When the lead tin zinc telluride PbSn2ZnTe4 (Pmm2, No. 25) (at 1.5 GPa) is calculated with WC, the volume is 28.7 Å³ per atom.

When MnC2N2S2 (C2/m, No. 12) (spins parallel) is calculated with LDA+U, the volume is 16.7 Å³ per atom. Measurements on MnC2N2S2 (C2/m) find a volume of 18.02 Å³/atom (2 K, diffraction).

When the titanium tungsten oxide Ti3WO8 (Immm, No. 71) is calculated with r²SCAN, the volume is 10.7 Å³ per atom.

When the strontium tin zirconium oxide SrSnZr2O6 (R3, No. 146) (at 4 GPa) is calculated with GGA-PBEsol, the volume is 13.9 Å³ per atom.

We ran HSE on K2CdGeSe4 (I-4, No. 82) and found that its volume is 31.4 Å³ per atom.

When CrTi2NbN4 (I-4m2) is calculated with PET-OMat-S (machine-learned potential), the volume is 9.9 Å³ per atom.

We ran r²SCAN on ordered Hf0.2Ti0.8N (I4/mmm, No. 139) (+2.25% uniaxial strain along [110]) and found that its volume is 10.1 Å³ per atom.

We ran r²SCAN on LaInGeN2O2 (P3m1, No. 156) and found that its volume is 16.3 Å³ per atom.

When CoPt3 intermetallic (P4/nmm, No. 129) is calculated with DFT-LDA, the volume is 13.7 Å³ per atom. When CoPt3 (Pm-3m) is measured, the volume is 14.06 Å³/atom (diffraction).

We ran HSE on RuW3Ni2Cu2Al8 (Fmmm) and found that its volume is 13.7 Å³ per atom.

When ZnAl2S2TeSe (P1, No. 1) is calculated with SevenNet-l3i5 (machine-learned potential), the volume is 24.9 Å³ per atom.

When Ag2ZnSnS3Te (Cm, No. 8) is calculated with r²SCAN, the volume is 24.8 Å³ per atom.

We ran GGA-PBEsol on the barium iron cobalt oxide Ba2FeCoO6 (Fm-3m, No. 225) and found that its volume is 11.7 Å³ per atom.

When Nb6NiCu intermetallic (Pm-3, No. 200) is calculated with r²SCAN, the volume is 16.4 Å³ per atom.

We ran GGA-PBEsol on TaAu3 intermetallic (Pm-3m, No. 221) and found that its volume is 17.3 Å³ per atom.

We ran rVV10 on C20H8N2S4 (P21, No. 4) (at 1.5 GPa) and found that its volume is 10.9 Å³ per atom. When C20H8N2S4 (P21) at ambient pressure is measured, the volume is 12.16 Å³/atom (298 K, diffraction).

When the lead zirconium oxide Pb2Zr3O8 (C2/m, No. 12) (+0.5% biaxial strain in the (010) plane) is calculated with HSE, the volume is 16.4 Å³ per atom.

When NaHSe (P4/nmm, No. 129) is calculated with PET-OMAD-S+D3(BJ) (machine-learned potential), the volume is 18.9 Å³ per atom.

We ran HSE on Ba4Pt2AuZn intermetallic (P-6m2, No. 187) (+2.4% biaxial strain in the (11-20) plane) and found that its volume is 41.1 Å³ per atom.

We ran rev-vdW-DF2 on AsSe (P63/mmc, No. 194) (at 4.5 GPa) and found that its volume is 24.6 Å³ per atom. In the lab, AsSe (P21/c) at ambient pressure shows a volume of 26.63 Å³/atom (diffraction).

When γ-Si3N4 (Fd-3m, No. 227) is calculated with GFN1-xTB (tight binding), the volume is 9.0 Å³ per atom. When Si3N4 (P63/m) is measured, the volume is 10.40 Å³/atom (295 K, diffraction).

When CaGa2AsPO7 (R3, No. 146) is calculated with r²SCAN, the volume is 15.0 Å³ per atom.

We ran rVV10 on C20H17N3O3 (P1, No. 1) (at 4 GPa) (remark: doubtful: the cell isn't fully relaxed) and found that its volume is 8.1 Å³ per atom. In the lab, C20H17N3O3 (P1) at ambient pressure shows a volume of 10.45 Å³/atom (293 K, diffraction).

We ran GGA-PBEsol on NbMoCu3Al3 (Pmm2) (+1.2% uniaxial strain along [001]) and found that its volume is 14.1 Å³ per atom.